1. beryllium cadmium oxide BeCdO2 in Pmn21, #31: evGW0@r2SCAN theoretical lowest direct bandgap 3.008 eV
2. Mg1 Rb2 Si1 Te4 in I-42m, #121: BLYP hole eff. mass (directional harmonic avg.) 1.302 mₑ, Hill shear modulus 5.98 GPa, Hill-averaged Young's modulus 15.50 GPa, elastic stiffness coefficient c11 20.10 GPa, elastic stiffness coefficient c12 8.93 GPa
3. NaGeSb in R3m: DFT (LDA) min. optical phonon freq. at Γ (imag. as negative) 101.5 cm⁻¹
4. magnesium cadmium oxide MgCdO2 in R-3m, #166, -1% biaxial strain in the (0001) plane: MS2 strain-induced change in total energy 2.086 meV/atom, direction-averaged in-plane stress σ_ip (positive for tension) -2.861 GPa
5. Cd3ZnO4 in Pm, +3.6% shear strain between [001] and [010]: DFT-r2SCAN theoretical lowest direct bandgap 0.257 eV; vs observed: unstrained Cd3ZnO4 (alloy, Fm-3m): optical gap 2.8 eV
6. Ga3 In1 S1 Te3 in P3m1, #156, at 2 GPa: rVV10 mean atomic volume 29 Å3/atom
7. RbMgSbCl6 in P312: DFT-PBEsol bulk modulus 16 GPa
8. Sb2 Se2 Te1 in R-3m, #166, -1% uniaxial strain along [0001]: rev-vdW-DF2 mean atomic volume 29 Å3/atom; vs observed: unstrained Sb2 Se2 Te1 (R3m): volume 28.79 Å³/atom (diffraction)
9. MgPbSn2Te4 in P2/m: DFT (LDA) mean atomic volume 30 Å3/atom
10. HfGaAl intermetallic in Imma, #74: DFT (LDA) formation energy per atom -0.5 eV per atom
11. η-Mn3N2, +3% biaxial strain in the (001) plane: DFT-PBEsol mean atomic volume 10 Å3/atom
12. chromium silver telluride CrAg3Te4 in P-43m, #215: DFT-PBEsol magnetic moment per atom 0.1 μ_B/atom
13. Al2 As1 In1 P2 in P3m1, #156: PET-MAD-S 1.6 (machine-learned potential) Hill shear modulus 37.91 GPa, Hill-averaged Young's modulus 96.30 GPa, elastic stiffness coefficient c11 127.4 GPa, elastic stiffness coefficient c12 45.05 GPa, elastic stiffness coefficient c13 35.52 GPa, elastic stiffness coefficient c33 141.1 GPa
14. MoPt intermetallic in Pmma, #51, -1.6% biaxial strain in the (010) plane: DFT-PBEsol min. optical phonon freq. at Γ (imag. as negative) 98.01 cm⁻¹
15. In2 S1 Se2 in Cm, #8: DFT-PBEsol Γ-point frequency of the computational cell's topmost phonon branch 332.1 cm⁻¹
16. Ge3 Si1 Sn4 in P3m1, #156: DFT-r2SCAN a-axis lattice constant 4.300 Å, cell parameter along the c axis 14.16 Å, mass density 5.279 g/cm3, average nearest-neighbor distance 2.587 Å
17. CrMo2Fe6Si3 in Immm: DFT-HSE06 density of states within about 0.4 eV of the Fermi energy 0.197 states/eV per atom, spin polarisation of the electronic states near the Fermi level 72.91 %, maximum site-projected spin moment 2.374 μB
18. Sc2RuCo3 intermetallic in R-3m, #166: HISS (remark: doubtful) mean atomic volume 16 Å3/atom
19. barium calcium zinc oxide Ba2CaZnO4 in Cmmm, #65: DFT-r2SCAN formation energy per atom -2.3 eV per atom
20. CeCoSiGe2 in I4mm: DFT-HSE06 density of states within about 0.4 eV of the Fermi energy 0.528 states/eV per atom, energy of mixing ΔE_mix (reference states: CeCoGe3 and CeCoSi3, both in space group I4mm) 20.87 meV/atom
21. magnesium cadmium zinc sulfide MgCdZn2S4 in R3m, #160: DFT-HSE06 theoretical lowest direct bandgap 2.880 eV
22. Ge3 Pb1 Te8 in P422, #89: optB86b-vdW (remark: doubtful: it includes the strain energy of another functional's geometry) formation energy per atom 0.0 eV per atom
23. Cl1 I1 in P21/c, #14: HSE06+D3 theoretical bandgap energy 2.5 eV
24. Mg1 P3 Sb1 Sn2 Zn1 in P1, #1: DFT-PBEsol theoretical bandgap energy 0.5 eV